When cubic sodium tungstate (-4.5% uniaxial strain along [111], other dimensions held) is calculated with r2SCAN, the strain energy is 9.282 meV atom⁻¹ and the σ (uniaxial, tension positive) is -5.123 GPa. We ran PBE on Co2PdNi4 in R-3m, #166 (+2.4% biaxial strain in the (0001) plane) and found that its atomic volume is 12.0 Å3/atom. When Cd2HfGeO6 in R3, #146 is calculated with PBEsol, the atomic volume is 11.5 Å3/atom. When CSi3O8 in P3m1 is calculated with PBE, the formation energy is -2.19 eV/atom. We ran SCAN on cubic rubidium lead iodide and found that its calculated lowest direct bandgap is 1.495 eV. When Ba2HfPbO6 in P4/mmm, #123 is calculated with WC (remark: doubtful), the harmonic mean of the directional hole effective masses is 1.171 m₀. When alpha-Ga2O3 in R-3c (+2.4% biaxial strain in the (0001) plane, other dimensions held) is calculated with PBEsol, the lowest optical phonon frequency at Γ (imaginary shown as negative) is 138.4 1/cm, the direction-averaged optical dielectric constant is 4.680, the directionally averaged long-wavelength refractive index is 2.163 and the Δn (ne − no) is -0.046. In experiments on Ga2O3 (R-3c), the refractive index is 2.01 (film, 269 nm, at 633 nm, spectroscopic ellipsometry). In experiments on unstrained Ga2O3 (α, corundum, R-3c), the electronic permittivity is 3.69. We ran PET-OMAD-S (machine-learned potential) on paraelectric LiNbO3 in R-3c and found that its atomic volume is 10.6 Å3/atom. In experiments on it, the volume is 10.29 Å³/atom (diffraction). When AuCuSn8 in C222, #21 (+1% uniaxial strain along [010], other dimensions held) is calculated with PBE, the average DOS within approximately ±0.2 eV of the Fermi level is 0.460 states/eV per atom. When FeSbI in Pmn21, #31 is calculated with r2SCAN, the formation energy is 0.17 eV/atom. We ran LDA on Hf2CoPtSi4 in Pm, #6 and found that its minimum first-shell coordination distance d_min of Hf is 2.608 Å and its maximum first-shell bond length around hafnium is 3.088 Å. When ZnS in P63mc (+3.38% shear strain between [1-100] and [0001]) is calculated with Stillinger-Weber (force field), the strain energy is 1.503 meV atom⁻¹ and the shearing stress (τ) is 0.750 GPa. When K5AuAs2 in P63/mmc, #194 is calculated with PBEsol, the unit-cell edge length a is 5.696 Å, the unit cell dimension c is 19.16 Å, the density is 3.347 g/cm³, the average distance from each atom to its closest neighbor is 2.984 Å, the minimum first-shell coordination distance d_min of As is 2.473 Å and the maximum first-shell bond length around arsenic is 2.473 Å. Measurements on K5AuAs2 (P63/mmc) find a = 5.73, c = 19.216 Å (diffraction). When InGa2PAs2 in P3m1 (+3% uniaxial strain along [11-20]) is calculated with HSE06 (remark: doubtful: the step to a band edge, which was taken from another method's bands, may not hold here), the calculated lowest direct bandgap is 0.295 eV. When GdSn3 in P4/mmm, #123 is calculated with r2SCAN, the formation energy is -0.42 eV/atom. Measurements on GdSn3 (AuCu3 type, Pm-3m) find a formation enthalpy of -48.78 kcal/mol (298 K, DTA). We ran LDA on WS2 (tungsten disulfide) in P63/mmc, #194 (+2.4% biaxial strain in the (0001) plane, other dimensions held) and found that its strain energy is 18.56 meV atom⁻¹ and its average of the two in-plane principal stresses (tension taken as positive) is 6.952 GPa.